DFT results

[PET-OMat-S (machine-learned potential)] orthorhombic Sc2Se4Ti (Cmmm): heat of formation = -1.5 eV atom⁻¹
[r2SCAN] hexagonal NaZnSb (sodium zinc antimonide) (P63/mmc): conduction-band effective mass = 0.09 m_e
[PET-OMAD-S (machine-learned potential)] β-tin telluride: bulk modulus K = 44 GPa; vs observed: bulk modulus 37.8 GPa (isotropic average of measured elastic constants)
[HSE06] orthorhombic ordered Na2AuP0.5Sb0.5 (Amm2): lowest optical-branch frequency at the BZ center (negative for an imaginary mode) = 41.57 1/cm
[rVV10] TaMoSe2Te2 (P3m1): lowest optical-branch frequency at the BZ center (negative for an imaginary mode) = 18.69 1/cm
[optB86b-vdW] orthorhombic InZr3 (Pmmm) (remark: doubtful): mean Fermi speed = 2.633 10⁵ m/s
[OFR2] 4H-SiC (P63mc), +1.5% biaxial strain in the (10-10) plane: strain energy = 7.268 meV per atom, mean in-plane stress σ_∥ (positive = tensile) = 7.780 GPa
[GLLB-SC] rhombohedral NaSbSe2 (R-3m), +0.75% biaxial strain parallel to (11-20): theoretical E_gap = 1.4 eV; vs observed: unstrained NaSbSe2 (Fm-3m): band gap 1.3 eV (298 K, approximate)
[r2SCAN] monoclinic B6Mo2Nb3W (C2): lowest optical-branch frequency at the BZ center (negative for an imaginary mode) = 161.3 1/cm
[HSE06] InGaSe2 (Cm): density = 5.032 g/cm3, mean nearest-neighbour distance = 2.558 Å, a-axis lattice constant = 6.375 Å, b-axis length = 12.70 Å, lattice parameter c = 6.407 Å, β (conventional cell) = 119.3 °
[HSE12s] orthorhombic EuInLaZn (Imm2): theoretical E_gap = 0.0 eV
[PBEsol] orthorhombic ordered Zr0.5Ti0.5Si (Pmn21) (remark: without LO-TO splitting): highest-frequency Γ mode without LO–TO splitting = 434 1/cm